We ran derived from first-order quasi-harmonic phonons in HSE06 (with r²SCAN's k-mesh correction) on CN (Pnnm) and found that its thermoelastic relaxation strength at 300 K by HSE06 is 1.29 parts per thousand.
We ran PBE0 on orthorhombic perovskite NdScO3 (remark: 4f levels left out) and found that its band gap by PBE0 is 6.91 eV. Measurements on NdScO3 (Pnma) find an optical gap of 5.52 eV (extrapolated as a direct edge, at an unstated temperature, by spectroscopic ellipsometry, on a film).
When AgAl3As2Te2 (P-4m2) is calculated with HSE06 with spin-orbit coupling where it matters, averaged at 300 K, over all directions, the mean hole mass in HSE06 is 0.65 mₑ.
We ran r²SCANh on SrZn2O3 (Cmc21) and found that its calculated band gap is 3.0 eV.
We ran DFT-r2SCAN on ZnGa2GeN4 (Pmn21) (temperature: 300) and found that its lattice thermal conductivity along c at 300 K by the Boltzmann equation in r2SCAN is 94.85 W/(m K).
When Sc3GeN2 (10-12) (P63/mmc) is calculated with DFT-r2SCAN, the surface energy is 1.8 J/m2.
When Fe2Ga2Sb2O9 (Pbam) is calculated with Boltzmann equation in r²SCAN+U, the share of the lattice thermal conductivity that is tunnelling between modes in r2SCAN+U at 300 K is 12.4 % and the mean width of the phonons, as a share of their frequency, in r2SCAN+U at 300 K is 4.0 %.
We ran r²SCAN+U on MgFeGe2O6 (C2/c) (temperature: 300) (remark: without scattering by spins) and found that its lattice thermal conductivity in its best direction at 300 K by the Boltzmann equation in r2SCAN+U is 12.43 W/(m K), its mean lattice thermal conductivity with one isotope of each element at 300 K by the Boltzmann equation in r2SCAN+U is 8.94 W/(m K), its lattice thermal conductivity along a at 300 K by the Boltzmann equation in r2SCAN+U is 7.31 W/(m K), its lattice thermal conductivity along b at 300 K by the Boltzmann equation in r2SCAN+U is 7.18 W/(m K) and its lattice thermal conductivity along c at 300 K by the Boltzmann equation in r2SCAN+U is 11.07 W/(m K).
When Ba(N3)Cl (P21/m) is calculated with DFT-r2SCAN, the density is 3.67 g/cm³, the energy above competing phases is 9 meV/atom and the cohesive energy is 4.61 eV/atom.
When ScPdGa (Pnma) is calculated with DFT-r2SCAN, the density is 7.09 g/cm³, the energy above competing phases is -45 meV/atom, the cohesive energy is 4.54 eV/atom and the states at Fermi level is 0.45 per eV per atom.
We ran DFT-r2SCAN on MnOs3 (10-10) (P63/mmc) and found that its work function is 4.8 eV.
We ran r²SCAN, quasi-harmonic to first order on MnCo3Ge2 (P-3m1) and found that its mean linear thermal expansion at 300 K by r2SCAN is 13.0 10⁻⁶/K, its mean linear thermal expansion from 300 to 1000 K by r2SCAN is 13.9 10⁻⁶/K, its mean Grüneisen parameter at 300 K by r2SCAN is 2.18 and its thermal pressure coefficient at 300 K by r2SCAN is 7.13 MPa/K.
When Ni3S2 (R32) is calculated with DFT-r2SCAN, the shear modulus is 62 GPa and the Young's modulus is 162 GPa.
When PtAg (P-6m2) is calculated with DFT-r2SCAN, the formation energy is -0.1 eV/atom.
When MnIr2 (Cm) is calculated with DFT-r2SCAN, the density is 17.36 g/cm³, the energy above competing phases is 46 meV/atom, the cohesive energy is 6.10 eV/atom and the states at Fermi level is 0.64 per eV per atom.
When Al2GeTe (I-42d) is calculated with AMSET without the carriers' screening of phonons (r²SCAN's bands fitted to HSE06's, with spin-orbit coupling), the mobility of electrons at 600 K by AMSET is 85 cm²/(V s), the peak power factor with electrons at 600 K by AMSET is 31.6 μW/(cm K²), the Seebeck coefficient with 10¹⁹ electrons per cm³ at 600 K by AMSET is -379 μV/K, the peak figure of merit with electrons at 600 K for an assumed lattice is 1.03, the mobility of electrons at 600 K by AMSET along the second-best axis is 93 cm²/(V s) and the rate at which polar phonons scatter electrons in the pure crystal at 600 K is 44.4 per ps.
We ran Boltzmann equation in r²SCAN, with Ag's mass set to 65.4 on AgZn2GaS4 (I-42m) (temperature: 300, mass of: Ag, mass: 65.4) and found that its share of the lattice thermal conductivity that is tunnelling between modes at 300 K by the Boltzmann equation in r2SCAN, with one element's mass changed is 2.00 %, its share of the heat-carrying phonons' scattering that is by four-phonon collisions at 300 K by the Boltzmann equation in r2SCAN, with one element's mass changed is 24.0 %, its free path beyond which half of the heat is carried at 300 K by the Boltzmann equation in r2SCAN, with one element's mass changed is 136.3 nm, its lattice thermal conductivity along a at 300 K by the Boltzmann equation in r2SCAN, with one element's mass changed is 7.02 W/(m K), its lattice thermal conductivity along b at 300 K by the Boltzmann equation in r2SCAN, with one element's mass changed is 7.02 W/(m K) and its lattice thermal conductivity along c at 300 K by the Boltzmann equation in r2SCAN, with one element's mass changed is 6.26 W/(m K).
When Cu2SnTe2S (Imm2) is calculated with r²SCAN, intrinsic part, bands filled at 300 K, the spin Hall conductivity in r2SCAN with the spin along its own flow is 72 ħ/e S/cm and the spin Hall conductivity in r2SCAN is 118 ħ/e S/cm.
We ran r²SCAN+rVV10 on Ba4SnSb (I41/amd) and found that its width of the clear window above the lowest plasmon is 0.31 eV, its width of the hyperbolic range of photon energy is 0.00 eV, its chroma C* is 6, its lightness L* is 64.8, its redness a* is 2 and its yellowness b* is -5.
When Pd4GeSb (Pnma) is calculated with DFT-r2SCAN, the formation energy is -0.5 eV/atom.
When TiZnAl2 (P4/mmm) is calculated with Meep, on r²SCAN+rVV10, the contrast of the mask's dense lines is 90.7 % and the mask's difference in best focus between two pitches is 13.0 nm.
When Hf2TiN (P63/mmc) is calculated with DFT-r2SCAN, the bulk modulus is 157 GPa.
We ran DFT-HSE06 on CdZn3O4 (P3m1) and found that its complexity factor of the holes in HSE06 is 1.9, its hole mass in HSE06, in the lightest direction is 1.84 mₑ, its hole mass in HSE06, in the heaviest direction is 19.91 mₑ, its least vertical distance from the holes' band to the next, near its edge, in HSE06 is 0.00 eV, its assured complexity factor of the holes in HSE06 is 1.9 and its assured density-of-states mass of the holes in HSE06 is 4.07 mₑ.
When TaTe2 (P63/mmc) (wavelength: 633, thickness: 10) is calculated with DFT-r2SCAN, the yellowness b* is -4, the chroma C* is 4, the share of sunlight that a flat surface absorbs is 66 %, the transmittance of daylight through a film 10 nm thick is 49 %, the width of the hyperbolic range of photon energy is 0.00 eV and the contrast of the reflectance between polarisations at 633 nm is 5 points.